Simulation summary

formula	space group	system	method	remark	result	lab value
cubic Nb₃Ge(100)/orthorhombic Ta₃I₇(001) stack	-	-	r2SCAN+rVV10	this method failed a lab check: work of separation	W_sep 0.819 J m⁻²	-
W(100)/1L-phosphorene	-	-	r2SCAN+rVV10 with HSE06 band edges	the sheet didn't stay whole; this method failed a lab check: a barrier's change between two contacts, against spectra	electron barrier height 0.736 eV; hole barrier height 0.781 eV	-
cubic BaTe(100)/kesterite-type Cu₂ZnSnS₄(001) stack, fit 2	-	-	r2SCAN+rVV10	-	W_sep 0.660 J m⁻²; d_min (film–substrate) 2.55 Å; interface dipole potential step ΔV -1.20 eV	-
Cu2AlBSe4	I-4	(101) surface	DFT (r2SCAN)	-	surface energy per unit area 0.38 J m⁻²	-
rhombohedral SrCN₂(01-12) on 4H-CdBr₂(0001) [4H polytype]	-	-	r2SCAN+rVV10 with HSE06 band edges	-	barrier height for holes going from SrCN₂ to CdBr₂ 2.92 eV; barrier height for electrons going from CdBr₂ to SrCN₂ 3.44 eV	-
Ge/AlGaAs (Al content 81.25%) interface, coherently strained to (110)-oriented Ge	-	-	HSE06+SOC	this method failed a lab check: barrier for electrons	barrier height for electrons going from Ge to Al₀.₈₁₂₅Ga₀.₁₈₇₅As 0.112 eV	-
PbI2 on In2Se3-oct	-	-	r2SCAN+rVV10 with HSE06 band edges	-	barrier height for electrons going from In₂Se₃-oct to PbI₂ 1.10 eV	-
pyrite-type palladium diarsenide	-	-	DFT (r2SCAN)	-	mean atomic volume 18.3 Å3/atom	volume = 17.87 Å³/atom (diffraction)